PBE0 run on calcite-type nickel carbonate finished: spin magnetic moment μS on the nickel atom = 1.74 μ_B [lab value: ordered moment = 1.9 μB (for Ni, at 4.5 K, by neutron diffraction, on a powder)]
r2SCAN+D3 run on rock-salt magnesium sulfide (Fm-3m) (remark: without LO-TO splitting) finished: ω_max(Γ) = 250 cm⁻¹ [lab value: highest zone-centre phonon = 240 cm⁻¹ (infrared spectroscopy)]
PBE+D3 run on aluminum nitride finished: cell length a = 3.109 angstrom, c = 4.979 angstrom [lab value: a = 3.11 Å (hP4)]
SCAN run on brucite Mg(OH)2 (P-3m1) (remark: without LO-TO splitting) finished: ω_max(Γ) = 3806 cm⁻¹ [lab value: highest zone-centre phonon = 3698 cm⁻¹ (brucite, A2u O-H stretch, IR-active)]
G₀W₀@r2SCAN run on rock-salt rubidium chloride, on the r2SCAN+rVV10 structure finished: computed minimum direct energy gap = 8.33 eV [lab value: band gap = 8.2 eV (rocksalt, 80 K, direct, Γ15(3/2)-Γ1 interband threshold, optical absorption)]
r2SCAN+rVV10 run on lutetium oxide (Ia-3) finished: incompressibility = 167 GPa [lab value: bulk modulus = 139.74 GPa (Mn2O3 type, polycrystal, 293 K, adiabatic, 96% dense, resonance)]
revPBE+D3 run on beta-Na2S2 (P63/mmc) finished: heat of formation = -0.96 eV per atom [lab value: formation enthalpy = -398 kJ/mol, or -1.03 eV/atom (powder, 298.15 K, experimental value quoted from the National Bureau of Standards tables)]
HSE06 run on VAgK2S4 (Fddd) finished: heat of formation = -1.05 eV per atom
rev-vdW-DF2 run on LaTe3 (Cmcm) finished: volume = 32.1 A^3/atom
BLYP run on Ta2Sn2O7 (Fd-3m) finished: computed minimum direct energy gap = 1.72 eV
HSE06+D3 run on sphalerite (zinc sulfide) finished: static εr = 7.9 [lab value: static permittivity = 8.3 (sphalerite, mineral)]
PET-OMATPES (a learned potential that was trained on r2SCAN), at its own relaxed structure and not DFT's run on In3Lu5 (P63/mcm) finished: heat of formation = -0.47 eV per atom
PBE+D3 run on lead fluoride (Fm-3m) finished: optical dielectric constant = 3.31 [lab value: electronic permittivity = 2.9 (fluorite, approximate value)]
HSE06 run on CsInCl3 (I4/m) finished: computed band gap = 2.99 eV [lab value: optical gap = 3.0 eV (charge-ordered distorted double perovskite, 300 K, optical absorbance)]
vdW-DF2 run on zero-dimensional perovskite tetracesium lead hexabromide (remark: without LO-TO splitting) finished: ω_max(Γ) = 116 cm⁻¹ [lab value: Cs4PbBr6 (R-3c): highest zone-centre phonon = 126 cm⁻¹ (film, Raman spectroscopy)]
r2SCAN0 run on Os4CeP12 (Im-3) finished: cell length a = 8.042 angstrom [lab value: a = 8.063 Å (X-ray diffraction)]
HSE06+D3 run on AlB2-type hafnium diboride (P6/mmm) finished: incompressibility = 276 GPa [lab value: bulk modulus = 210 GPa (298 K, derived from measured Young's and shear moduli; common value for TiB2, ZrB2 and HfB2)]
PBE+D3 run on NaCl-type gadolinium nitride finished: net spin moment = 3.50 μB/atom [lab value: saturation moment per atom = 3.3 μB (0 K)]
SCAN run on AgLaSb2 (P4/nmm) finished: heat of formation = -0.83 eV per atom
rev-vdW-DF2 run on cadmium silicon phosphide (I-42d) (remark: without LO-TO splitting) finished: ω_max(Γ) = 465 cm⁻¹
optB86b-vdW run on L10 iron platinum (P4/mmm) (remark: in its own antiferromagnetic order) finished: net spin moment = 0.00 μB/atom [lab value: net moment = 1.7 μB/atom]
vdW-DF-cx run on sinoite (disilicon dinitride oxide) finished: C33 = 306 GPa, C44 = 132 GPa, C66 = 71.1 GPa
PBE run on BaEr2ZnO5 (Pnma) finished: optical dielectric constant = 4.52
PBE run on antifluorite rubidium sulfide (Fm-3m) finished: volume = 40.0 A^3/atom [lab value: volume = 37.31 Å³/atom (diffraction)]